DFT results

We ran MACE-MPA-0 (machine-learned potential) on CdCo5O6 in P3m1 (under an applied pressure of 8 GPa) and found that its volume is 12 A^3/atom. When AlNiO6Y2 in R-3 is calculated with SevenNet-0 (machine-learned potential), the volume is 11 A^3/atom. When C2CrMo in P63/mmc is calculated with PET-OMat-S (machine-learned potential), the volume is 9 A^3/atom. We ran PBE+D3(BJ) on B3N4Sb in Pmm2 and found that its volume is 13 A^3/atom. When SSeSn in C2/m (-2% [010] uniaxial strain) is calculated with PBE+D3(BJ), the volume is 24 A^3/atom. We ran PBEsol on FeMn2Ni in P4/mmm (+1.5% (100) biaxial strain) (remark: doubtful) and found that its volume is 10 A^3/atom. We ran PET-MAD-S 1.6 (machine-learned potential) on HfN2Zr in P4mm and found that its volume is 12 A^3/atom. We ran r2SCAN on half-Heusler GePtTi and found that its volume is 18 A^3/atom. When MnS in P63/mmc (under an applied pressure of 2 GPa) is calculated with PBEsol, the volume is 12 A^3/atom. Experiment gives MnS (F-43m) at ambient pressure a volume of 21.95 Å³/atom (diffraction). When Al2LaO6Y in R32 (-0.5% (0001) biaxial strain) is calculated with PBE, the volume is 11 A^3/atom. When Hf3Mo2N5 in R-3m is calculated with PET-OMat-S (machine-learned potential), the volume is 11 A^3/atom. We ran MACE-MPA-0 (machine-learned potential) on B2MoV in I41md and found that its volume is 10 A^3/atom. When SnTiC2 in R-3m is calculated with LDA, the volume is 11 A^3/atom. When As2CaCd2 in P-3m1 is calculated with MACE-MPA-0 (machine-learned potential), the volume is 25 A^3/atom. In experiments on As2CaCd2 (P-3m1), the volume is 23.99 Å³/atom (diffraction). We ran PBEsol on hcp Cu and found that its volume is 11 A^3/atom. In experiments on Cu (Fm-3m), the volume is 11.49 Å³/atom (180 K, diffraction). We ran PBEsol on BaO6SrZr2 in Fm-3m and found that its volume is 14 A^3/atom. We ran PBE on GeMgS6Y2 in P-6m2 (under an applied pressure of 2 GPa) and found that its volume is 23 A^3/atom. When HoNiSn3Sb in Cmmm is calculated with PBE, the volume is 24 A^3/atom. We ran PET-MAD-S 1.6 (machine-learned potential) on F4MgSr in P4/mmm and found that its volume is 13 A^3/atom. In experiments on F4MgSr (P21), the volume is 13.20 Å³/atom (150 K, diffraction). When MgO3Zn2 in P3m1 (P3m1 ordering, 17% unlike pairs) is calculated with PBE, the volume is 12 A^3/atom. We ran PBE on NiPdSi2 in P21/m and found that its volume is 14 A^3/atom. We ran PET-MAD-S 1.6 (machine-learned potential) on NTa2 in I41/amd and found that its volume is 13 A^3/atom. When Ru2CoPdSi8 in R3m is calculated with PBEsol, the volume is 14 A^3/atom. We ran PBE+U on MnNiF4 in Cmmm (-1.6% uniaxial strain along [100]) and found that its volume is 12 A^3/atom.